{"formula": "Hg6S3Se2Te", "sg": "R3m", "xc": "PBEsol", "shear modulus (Hill average) [GPa]": 14.12, "Young's modulus (Hill average) [GPa]": 38.88, "elastic constant C11 [GPa]": 72.90, "elastic constant C12 [GPa]": 45.23, "elastic constant C13 [GPa]": 37.85, "elastic constant C33 [GPa]": 84.98}
{"formula": "Ba₂Y₂O₅", "sg": "#12", "xc": "r2SCAN", "remark": "without LO-TO splitting", "highest zone-center phonon [cm⁻¹]": 511}
{"formula": "Ni₂In₂SnSb", "sg": "#115", "xc": "r2SCAN", "phonon-limited resistivity at 300 K [μΩ cm]": 16.0}
{"formula": "Tl₃In₅S₄", "sg": "#156", "xc": "r2SCAN", "volume [Å³ per atom]": 27.9}
{"formula": "Y₃Rh₂Ag", "sg": "#123", "case": "(001) biaxial strain, ε = -0.75%", "xc": "PBEsol", "calculated band gap [eV]": 0.00}
{"formula": "BaSrCu₂P₂", "sg": "#164", "xc": "PBEsol", "bulk modulus [GPa]": 71}
{"formula": "BaSrTa₂O₆", "sg": "#123", "case": "[001]–[110] shear strain: +1.2%", "xc": "PBEsol", "electron-phonon coupling constant λ": 0.232, "electrons' mean free path at 300 K [nm]": 16.16}
{"formula": "Ca2LaAl9", "sg": "R-3m", "xc": "HSE12+SOC", "density of states within about 0.4 eV of the Fermi level [states/eV per atom]": 0.352}
{"formula": "MgAg₂", "sg": "#15", "xc": "PBEsol", "density of states within about 0.2 eV of the Fermi level [states/eV per atom]": 0.270, "Drude plasma energy (mean over directions) [eV]": 7.167, "resistivity times mean free path, ρλ (mean over directions) [10⁻¹⁶ Ω m²]": 11.43}
{"formula": "Ba₂SrIn₄O₉", "sg": "#155", "xc": "MGGAC", "remark": "doubtful", "hole mass (harmonic mean over directions) [m_e]": 1.871}
{"formula": "HfTi₂Ru₃Al₆", "sg": "#44", "xc": "PBEsol0", "calculated smallest direct gap [eV]": 1.371}
{"formula": "Sn3Ge5", "sg": "P-4m2", "case": "+1.5% biaxial strain in the (110) plane", "xc": "MVS", "calculated smallest direct gap [eV]": 0.538}
{"formula": "Ti₄Zn", "sg": "#139", "xc": "AM05", "calculated band gap [eV]": 0.00}
{"formula": "CaPb₂F₆", "sg": "#71", "xc": "RPA@r2SCAN", "formation energy [eV per atom]": -3.01}
{"formula": "BaAuSn", "sg": "#194", "case": "(11-20) biaxial strain, ε = +0.75%", "xc": "HSE06", "lowest optical phonon at the zone centre (negative if imaginary) [cm⁻¹]": 29.32}
{"formula": "2H-TaS2", "sg": "P63/mmc", "case": "+1.5% biaxial strain in the (0001) plane", "xc": "rSCAN", "calculated band gap [eV]": 0.00}
{"formula": "SrLaZn₂Ga₂", "sg": "#164", "xc": "PBEsol", "formation energy [eV per atom]": -0.47}
{"formula": "Hf₃TaPd₂Si₄", "sg": "#8", "xc": "r2SCAN", "density of states within about 0.4 eV of the Fermi level [states/eV per atom]": 0.441, "highest zone-centre vibration of the computed cell [cm⁻¹]": 486.2, "energy of mixing from Hf2PdSi2 and Ta2PdSi2 in the Immm structure [meV/atom]": -3.344}
{"formula": "NbRu2In", "sg": "Fm-3m", "case": "on the lattice of HfRu2In", "xc": "HSE06", "remark": "doubtful", "calculated smallest direct gap [eV]": 0.621}
{"formula": "Mg₂LaNbO₆", "sg": "#87", "xc": "WC", "calculated band gap [eV]": 1.39}
{"formula": "Ga3AlPSb3", "sg": "Cm", "xc": "MACE-MPA-0 (machine-learned potential)", "formation energy [eV per atom]": -0.21}
{"formula": "TaRhCo", "sg": "#194", "case": "(0001) biaxial strain, ε = -1.5%", "xc": "r2SCAN", "remark": "without LO-TO splitting", "highest zone-center phonon [cm⁻¹]": 252}
{"formula": "CsRbK2Br4", "sg": "P2/m", "xc": "PET-OMat-S+D3(BJ) (machine-learned potential)", "shear modulus (Hill average) [GPa]": 6.85, "Young's modulus (Hill average) [GPa]": 17.62, "Poisson's ratio (Hill average)": 0.285, "longitudinal speed of sound in a polycrystal [km/s]": 2.664, "transverse speed of sound in a polycrystal [km/s]": 1.460, "elastic Debye temperature [K]": 142.0}
{"formula": "delafossite InCuO₂", "sg": "#166", "xc": "PBEsol", "volume [Å³ per atom]": 13.6, "measured": "volume = 13.60 Å³/atom (diffraction)"}
{"formula": "AlBiO3", "sg": "C2/m", "xc": "MACE-MPA-0 (machine-learned potential)", "formation energy [eV per atom]": -2.20}
{"formula": "InGa₂P₃", "sg": "#36", "case": "(100) biaxial strain, ε = -2.4%", "xc": "PET-MAD-S 1.6 (machine-learned potential)", "energy relative to the unstrained cell [meV/atom]": 12.77, "mean in-plane stress, positive in tension [GPa]": -3.977}
{"formula": "InGaSb₂", "sg": "#115", "xc": "r2SCAN", "lattice constant a [Å]": 4.479, "lattice constant c [Å]": 12.75, "density [g/cm³]": 5.559, "mean distance to the nearest neighbour [Å]": 2.732}
{"formula": "B2 ruthenium monosilicide", "xc": "LDA", "volume [Å³ per atom]": 12.2}
{"formula": "Ruddlesden-Popper Ba₂ZrO₄", "case": "(001) biaxial strain, ε = -4.5%", "xc": "r2SCAN", "volume [Å³ per atom]": 16.0, "measured": "unstrained Ba2ZrO4 (I4/mmm): volume = 17.16 Å³/atom (diffraction)"}
{"formula": "Al4NPAs2", "sg": "P-42m", "case": "+1% biaxial strain in the (001) plane", "xc": "TM", "remark": "doubtful: the gap is so narrow that the bands may be crossed or inverted", "calculated band gap [eV]": 0.04}
{"formula": "Ir₂SiGe₃", "sg": "#6", "xc": "PET-OMat-S (machine-learned potential)", "shear modulus (Hill average) [GPa]": 59.45, "Young's modulus (Hill average) [GPa]": 156.2, "highest zone-centre vibration of the computed cell [cm⁻¹]": 394.8, "energy of mixing from IrGe2 and IrSi2 in the Pnnm structure [meV/atom]": 0.399, "Poisson's ratio (Hill average)": 0.313, "longitudinal speed of sound in a polycrystal [km/s]": 4.628}
{"formula": "Ba₂GeSe₄", "sg": "#11", "xc": "r2SCAN", "mean electronic relative permittivity": 5.332, "long-wavelength refractive index (mean over directions)": 2.309}